Q: What does optB88-vdW give for Ca2Cu3Sn (space group R-3m)?
A: The calculated band-gap energy is 0.00 eV.

Q: What does r²SCAN give for Nb2GaC MAX phase (space group P63/mmc) (-0.75% biaxial strain in the (0001) plane)?
A: The density of states within about 0.2 eV of the Fermi energy is 0.406 states/eV per atom, the strain energy per atom is 1.341 meV per atom and the average in-plane stress (σ_xx + σ_yy)/2 (tensile > 0) is -2.179 GPa.

Measurements on KNi2Se2 (I4/mmm) at ambient pressure find a resistivity of 350 μΩ cm (polycrystal, 295 K).
Task: estimate the r²SCAN result for KNi2Se2 (space group I4/mmm) (at 12 GPa).
Answer: phonon resistivity ρ_ph perpendicular to c at T = 300 K 82.51 uOhm cm, c-axis resistivity due to electron-phonon scattering at 300 K 165.1 uOhm cm, total EPC strength λ 1.057 and mean free path l_e of conduction electrons at 300 K 1.577 nm

Q: What does GW (G0W0 from HSE06) give for ordered In₀.₄Ga₀.₄Al₀.₂As (space group R3m) (on the lattice of In2Ga2AlP5)?
A: The calculated band-gap energy is 1.65 eV.

Q: What does PBEsol give for AlIn₃SnO₈ (space group Cm)?
A: The G_VRH is 46.18 GPa, the modulus of elasticity (Hill average) is 122.9 GPa, the maximum zone-centre vibrational frequency of the computational cell is 749.6 cm⁻¹, the mixing enthalpy with respect to C2/m In₄SnO₈ and C2/m Al₄SnO₈ is 9.717 meV per atom, the ν_VRH is 0.331 and the aggregate compressional wave velocity V_P is 5.603 km/s.

Task: estimate the PBEsol result for VCo₃Ga₂ (space group P4/mmm).
Answer: E_f -0.29 eV/atom

When unstrained Zr0.5Ti0.5O2 (orthorhombic, Pbcn) is measured, the density is 5.15 g/cm³ (theoretical density from unit cell).
Task: estimate the r²SCAN result for ordered Zr₀.₅Ti₀.₅O₂ (space group C2) (+1.5% biaxial strain in the (001) plane).
Answer: unit-cell edge length a 5.621 Å, length of lattice vector b 5.634 Å, c-axis lattice parameter 5.666 Å, mass density 4.287 g/cm^3, ⟨d_NN⟩ 1.926 Å and min. O–1NN distance 1.858 Å

Q: What does PBEsol give for K5AuI4 (space group C2/m)?
A: The E_f is -1.30 eV/atom.